First-principles data

NiPO₃ [R3m] / DFT-PBEsol / calculated band gap: 0.00 eV
Au₂In [P6₃/mmc], at 15 GPa / DFT-PBE / calculated band gap: 0.00 eV
CoNiCu₂ [P3m1], -2.4% biaxial strain in the (0001) plane, other dimensions held / DFT-PBE / calculated band gap: 0.00 eV
B4As3Sb [Cm], -3% biaxial strain in the (001) plane, other dimensions held / HSE06@PBE / calculated band gap: 1.16 eV
GeSi₂N₄ [R3m] / DFT-r2SCAN / calculated band gap: 3.15 eV
Fe₂OS [P-6m2], at 10 GPa / AM05 / calculated band gap: 0.00 eV
GeSi₂O₆ [C222], on the lattice of SnSi2O6 / DFT (LDA) / calculated band gap: 3.83 eV
Y₂PF₃ [Cmmm] / GLLB-SC / calculated band gap: 2.88 eV
2H-gallium monosulfide, -1.5% biaxial strain in the (0001) plane / DFT (LDA) / calculated band gap: 1.53 eV; vs measured: unstrained GaS (P63/mmc): band gap = 2.5 eV
Mg3ZnO4 [P4/mmm] / PBE0 / calculated band gap: 5.19 eV
Ge4SSe2Te [Pm], +1% biaxial strain in the (001) plane, other dimensions held / HSE06@PBE / calculated band gap: 1.17 eV
ordered Sn₀.₂Si₀.₈C [P3m1], -3% uniaxial strain along [1-100] / GFN1-xTB (tight binding) / calculated band gap: 1.56 eV
In4TeSeS2, sheet / HSE06@PBE / calculated band gap: 2.10 eV
Ba2ZrTiO6 [P4mm] / DFT-PBEsol / calculated band gap: 2.41 eV; vs measured: Ba2ZrTiO6 (alloy, Pm-3m): band gap = 3.3 eV (diffuse reflectance)
rhombohedral germanium monotelluride, +1.5% uniaxial strain along [11-20] / SCAN / calculated band gap: 0.35 eV; vs measured: unstrained GeTe (R3m): optical gap = 0.5 eV
ordered Ge₀.₇₅Si₀.₂₅ [P-6m2], +3% uniaxial strain along [0001], other dimensions held / HSEsol / calculated band gap: 0.57 eV
CuGaBr₄ [C2/m] / SCAN / calculated band gap: 0.53 eV
ordered Mg₀.₅Zn₀.₅O [P4/mmm], +3% biaxial strain in the (001) plane, other dimensions held / GW (G0W0 from PBE) / calculated band gap: 2.65 eV; vs measured: Mg0.5Zn0.5O (alloy): band gap = 4.5 eV (film)
ScY₂AlN₄ [P-42m] / DFT-PBEsol / calculated band gap: 0.85 eV
Hg₆S₃Se₂Te [Cm], on the lattice of Cd6S3Se2Te / DFT-r2SCAN / calculated band gap: 0.00 eV
LiSc₂Ga₂ [P4/mbm], +1.2% biaxial strain in the (100) plane / r2SCAN+rVV10 / calculated band gap: 0.00 eV
Pb3ZrTi2O9 [Pm] / DFT-PBEsol / calculated band gap: 2.00 eV
Hg₂PBr [R3m] / DFT (LDA) / calculated band gap: 0.00 eV
bismuth fluoride [Pnma] / DFT-PBE / calculated band gap: 4.62 eV